{"compound": "monoclinic zinc tungstate", "system": "single point on the r2SCAN geometry", "method": "DD-RSH-CAM with spin-orbit coupling", "calculated least direct gap [eV]": 5.50}
{"compound": "ThOS", "space_group": "P4/nmm", "system": "on the r2SCAN structure", "method": "G₀W₀@r2SCAN", "calculated least direct gap [eV]": 2.62, "experimental value": "optical gap = 2.22 eV (at an unstated temperature, by optical absorption, on a single crystal)"}
{"compound": "strontium carbide-I", "method": "r2SCAN0", "calculated least direct gap [eV]": 4.77}
{"compound": "Na3WO4Cl", "space_group": "P4/nmm", "system": "single point on the r2SCAN geometry", "method": "G₀W₀@PBE", "calculated least direct gap [eV]": 7.40}
{"compound": "Ba6BiB3S12", "space_group": "P21/c", "system": "geometry: r2SCAN-rVV10", "method": "G₀W₀@r2SCAN, plus r2SCAN's shift by spin-orbit coupling", "calculated least direct gap [eV]": 3.69}
{"compound": "alpha-titanium(III) oxide", "method": "B3LYP", "calculated least direct gap [eV]": 2.06}
{"compound": "2H-tungsten diselenide", "method": "DFT (LDA)", "calculated least direct gap [eV]": 1.61, "experimental value": "smallest direct gap = 1.73 eV (2H)"}
{"compound": "Pb7Bi4Se13", "space_group": "C2/m", "method": "r2SCAN+D3", "calculated least direct gap [eV]": 0.81, "experimental value": "optical gap = 0.23 eV (at an unstated temperature, by diffuse reflectance)"}
{"compound": "epsilon-tellurium tetraiodide", "method": "PBE0", "calculated least direct gap [eV]": 3.41}
{"compound": "hexagonal cadmium selenide", "method": "PBE0", "calculated least direct gap [eV]": 2.13, "experimental value": "band gap = 1.7 eV (300 K)"}
{"compound": "zero-dimensional perovskite tetracesium lead hexabromide", "system": "geometry: r2SCAN-rVV10", "method": "G₀W₀@PBE", "calculated least direct gap [eV]": 5.97, "experimental value": "optical gap = 3.9 eV (Pb2+ A-band transition energy)"}
{"compound": "antifluorite magnesium plumbide", "system": "single point on the r2SCAN geometry", "method": "G₀W₀@HSE06", "calculated least direct gap [eV]": 0.67}
{"compound": "thortveitite-type manganese pyrophosphate", "method": "HSE06+D3", "remark": "D3 may have made this false", "calculated least direct gap [eV]": 5.41}
{"compound": "Th3P4-type zirconium(IV) nitride", "method": "r2SCAN0", "calculated least direct gap [eV]": 2.51, "experimental value": "band gap = 1.6 eV (cubic (c-Zr3N4))"}
{"compound": "layered perovskite strontium orthotitanate", "method": "DFT (LDA)", "calculated least direct gap [eV]": 2.12}
{"compound": "Li2In2SiS6", "space_group": "Cc", "system": "single point on the r2SCAN geometry", "method": "an optimally tuned hybrid with spin-orbit coupling", "calculated least direct gap [eV]": 4.02, "experimental value": "band gap = 3.61 eV"}
{"compound": "spinel iron chromite", "method": "DFT-HSE06", "calculated least direct gap [eV]": 3.13, "experimental value": "FeCr2O4 (Fddd): band gap = 2.5 eV (single crystal, 10 K, optical conductivity onset from reflectivity)"}
{"compound": "BiCdO2Cl", "space_group": "P21/m", "system": "on the r2SCAN+rVV10 structure", "method": "an optimally tuned hybrid with spin-orbit coupling", "calculated least direct gap [eV]": 4.66}
{"compound": "RbSn2Br5", "space_group": "I4/mcm", "system": "geometry: r2SCAN-rVV10", "method": "DFT-HSE06", "calculated least direct gap [eV]": 3.25, "experimental value": "optical gap = 3.2 eV (powder, optical spectroscopy)"}
{"compound": "chalcopyrite magnesium silicon phosphide", "method": "revTPSS", "calculated least direct gap [eV]": 1.26, "experimental value": "band gap = 2.03 eV (chalcopyrite, 298 K, pseudodirect, E perpendicular to c, photoconductivity)"}
{"compound": "NaAsSe2", "space_group": "Pbca", "method": "rev-vdW-DF2", "calculated least direct gap [eV]": 1.03, "experimental value": "NaAsSe2 (Pc): band gap = 1.75 eV (powder, optical absorption edge)"}
{"compound": "indium hydroxide (In(OH)3)", "space_group": "R-3", "method": "B3LYP", "calculated least direct gap [eV]": 4.85, "experimental value": "In(OH)3 (Im-3): band gap = 5.17 eV"}
{"compound": "CsTmCdTe3", "space_group": "Cmcm", "system": "on the r2SCAN+rVV10 structure", "method": "an optimally tuned hybrid", "remark": "4f levels left out", "calculated least direct gap [eV]": 2.84, "experimental value": "band gap = 2.01 eV (orthorhombic)"}
{"compound": "cobalt(II,III) oxide (Co3O4)", "space_group": "Fd-3m", "method": "DFT-HSE06", "calculated least direct gap [eV]": 3.54}